Computed values

Nb2SiC in P4/mmm / PBEsol / calculated Eg: 0.00 eV
GaN in P-6m2, at 10 gigapascals / HSE06 / calculated Eg: 0.00 eV [experiment: GaN (P63mc) at ambient pressure: band gap 3.34 eV]
ScBP2 in P-3m1, at 7.5 GPa / r²SCAN+rVV10 / density of states N(E) averaged over approximately EF ± 0.2 eV: 0.234 states/eV per atom
Pb2TiSnO6 in P4mm / SCAN / calculated min. direct gap: 2.453 eV